| formula | space group | theory | remark | refractive index | Δn | experiment |
|---|---|---|---|---|---|---|
| beta-CdP2 | P43212 | HSEsol | of the electrons alone, at long wavelengths | 2.89 | 0.0963 | refractive index 3.422 (single crystal, at 632.8 nm, in the basal plane, 293 K) |